Within PBE+D3(BJ), a neutral Mo vacancy defect (Vac_Mo) (site 1 of 3) in Mo3WS6Se2 (space group Cm, #8) (24-atom cell, from the pure elements) is found to have an E_f of 5.87 eV.

AlYO3 (space group R-3c, #167) was studied in GGA-PBE, where its average volume per atom equals 10.4 Å³ per atom. In the lab, AlYO3 (P63/mmc) shows a volume of 12.34 Å³/atom (diffraction).

Within LAK, a neutral S vacancy defect (Vac_S) (site 4 of 4) in ZnS (space group R3m, #160) (32-atom cell, Zn-rich) (remark: doubtful: it includes the strain energy of another functional's geometry) is found to have an E_f of 1.59 eV.

Within PBEsol+D3(BJ), ZnMg3Si2O8 (space group P-3m1, #164) (remark: doubtful) is found to have a hole eff. mass (directional harmonic avg.) of 1.898 m_0.

Within GGA-PBE, a TaGeSi(0001) slab (space group P3212, #153) (4.4 Å film) is found to have a near-Fermi-level density of states (DOS, window half-width ≈ 0.2 eV) of 0.588 states/eV per atom.

A sheet of Mn2AsPS6 was studied in BLYP (remark: doubtful: it includes the strain energy of another functional's geometry), where its E_mix (reference: MnPS3 and MnAsS3 sheets of the same type) equals 16.25 meV/atom.

Within SevenNet-l3i5 (machine-learned potential), corundum-type In2O3 (space group R-3c, #167) is found to have a bulk modulus B0 of 151 GPa. Experiment gives it a bulk modulus of 215.1 GPa (hexagonal).

a ZnPtTi2(110) slab (space group P4mm, #99) (9.1 Å film) was studied in MACE-MPA-0 (machine-learned potential), where its surface formation energy equals 1.38 J/m².

ordered Sr0.5Ca0.5Cl2 (space group R-3m, #166) was studied in GGA-PBE (remark: doubtful), where its conduction-band effective mass equals 0.85 m_0.

Within LAK, NbTaAsP (space group Imm2, #44) (remark: doubtful: it includes the strain energy of another functional's geometry) is found to have a heat of formation of -0.75 eV/atom.

A neutral Ga interstitial (Ga_i) in AlGa2InO6 (space group R3, #146) (40-atom cell) was studied in GGA-PBE, where its max. displacement of host atoms equals 1.398 angstrom.

A neutral H interstitial in wurtzite GaN (space group P63mc) (36-atom cell, Ga-rich) was studied in PW91 (remark: doubtful: it includes the strain energy of another functional's geometry), where its E_f equals 3.09 eV.

NbW3S4Se4 (space group Cm) was studied in GGA-PBE (remark: doubtful: it includes the strain energy of another functional's geometry), where its mixing energy relative to WSSe and NbSSe in the Cm structure equals 6.765 meV/atom.

In5AlP3As3 (space group Cm, #8) was studied in GGA-PBE (remark: doubtful: the gap is so narrow that the bands may be inverted), where its conduction-band effective mass equals 0.03 m_0.

Within GGA-PBEsol, Ag2CuRh (space group Cmmm, #65) is found to have a bulk modulus B0 of 165 GPa.

Within DFT-LDA, a P substitutional on S (P_S) (site 2 of 2) in ordered ZnS0.5Se0.5 (space group I-42m, #121) (12.5% P) (remark: doubtful) is found to have a net spin magnetic moment per cell of 0.320 Bohr magnetons and a maximum site-projected spin moment of 0.131 Bohr magnetons.